Measurements on unstrained SiO2 (P42/mnm) find a volume of 7.79 Å³/atom (diffraction). According to CHGNet 0.3.0 (machine-learned potential), rutile-type silica (+3% uniaxial strain along [110]) has an average volume per atom of 8.2 Å³/atom. At the PET-MAD-S 1.6 (machine-learned potential) level, the cadmium magnesium telluride CdMg5Te6 (C2) (-1% uniaxial strain along [010]) shows an average volume per atom of 27.1 Å³/atom. At the DFT-PBEsol level, GaAl2BP4 (Cm) shows an average volume per atom of 18.0 Å³/atom. According to DFT (r2SCAN), CsCl-type ZrCu (-1.5% biaxial strain in the (001) plane) has an average volume per atom of 17.2 Å³/atom. According to GFN1-xTB (tight binding), SnSi5C6 (C2) (at 15 GPa) has an average volume per atom of 10.8 Å³/atom. As measured, Bi2Te3 (R-3m) has a volume of 33.95 Å³/atom (diffraction). At the MACE-MPA-0+D3(BJ) (machine-learned potential) level, Bi2Te3 (bismuth telluride) (R-3m) shows an average volume per atom of 33.9 Å³/atom. At the DFT-PBEsol level, L11 NiCu (R-3m) shows an average volume per atom of 10.8 Å³/atom. According to DFT-PBE, the cesium sodium gold chloride Cs2NaAuCl6 (I4/mmm) has an average volume per atom of 32.7 Å³/atom. In experiments on unstrained NiCO3 (R-3c), the volume is 8.98 Å³/atom (diffraction). At the SevenNet-0 (machine-learned potential) level, NiCO3 (R-3c) (+0.5% biaxial strain in the (0001) plane) shows an average volume per atom of 9.3 Å³/atom. In the lab, AgTe (Pnma) shows a volume of 25.74 Å³/atom (diffraction). At the DFT (LDA) level, AgTe (F-43m) shows an average volume per atom of 28.5 Å³/atom. According to MACE-MPA-0 (machine-learned potential), AsTaTe4 (Cmmm) has an average volume per atom of 30.4 Å³/atom. At the MACE-MPA-0 (machine-learned potential) level, the cobalt platinum nickel silicide CoPt2NiSi4 (Pm) (-3% uniaxial strain along [001]) shows an average volume per atom of 13.5 Å³/atom. According to SevenNet-0+D3(BJ) (machine-learned potential), Y2OTe2 (P-6m2) has an average volume per atom of 27.0 Å³/atom. According to PET-OMat-S (machine-learned potential), ScPb2VO6 (P4/mmm) has an average volume per atom of 13.0 Å³/atom. At the Stillinger-Weber (force field) level, ordered HgS0.5Te0.5 (P3m1) shows an average volume per atom of 29.0 Å³/atom. According to DFT-PBEsol, the Co-Pd-Fe compound CoPd2Fe (P2/m) has an average volume per atom of 13.0 Å³/atom.